DFT results

PBE predicts that Cr substituting for Fe in V2MnFe [P4/mmm] (25% Cr) has a unit-cell edge length a of 2.875 Å, a length of lattice vector c of 5.737 Å, an avg. dopant–NN distance (8 neighbors) of 2.487 Å and a change in cell volume per atom of 0.067 %.

PBEsol gives a copper-on-nickel substitution (site 1 of 2) in orthorhombic CoNi3Si8 [Cmmm, #65] (on 1 of 6 sublattice sites) a unit-cell edge length a of 7.611 Å, a unit-cell parameter b of 10.79 Å, a length of lattice vector c of 3.802 Å, an avg. dopant–NN distance (8 neighbors) of 2.385 Å and a change in cell volume per atom of 1.737 %.

PBEsol predicts that orthorhombic CdZnSSe [Pmm2, #25] has a unit-cell edge length a of 3.997 Å, a unit-cell parameter b of 4.047 Å and a length of lattice vector c of 5.776 Å.

PBE+D3(BJ) gives an arsenic-on-sulfur substitution (site 1 of 3) in trigonal ordered MoS1.5Se0.5 [P3m1, #156] (on 1 of 12 sublattice sites) a unit-cell edge length a of 3.197 Å, a length of lattice vector c of 12.03 Å, an avg. dopant–NN distance (3 neighbors) of 2.529 Å and a change in cell volume per atom of -0.428 %.

PBEsol predicts that orthorhombic Ti2HgSn [Pmmm, #47] has a unit-cell edge length a of 2.988 Å, a unit-cell parameter b of 4.136 Å, a length of lattice vector c of 5.887 Å, a volumetric mass density of 9.472 g cm⁻³, a mean distance to the closest neighbouring atom of 2.934 Å and a shortest interatomic distance of 2.926 Å.

r²SCAN+D3(BJ) gives NbMoS2Se2 [P3m1] a unit-cell edge length a of 3.314 Å and a length of lattice vector c of 12.53 Å.

r2SCAN predicts that Li3AsO4 [Pmn21] has a unit-cell edge length a of 6.251 Å, a unit-cell parameter b of 5.367 Å and a length of lattice vector c of 4.944 Å. Experimentally, it has a = 6.276 Å (powder X-ray diffraction, on the paper's own axes).

PBE+D3(BJ) predicts that trigonal WMoS3Te [P3m1, #156] has a unit-cell edge length a of 3.232 Å and a length of lattice vector c of 12.45 Å.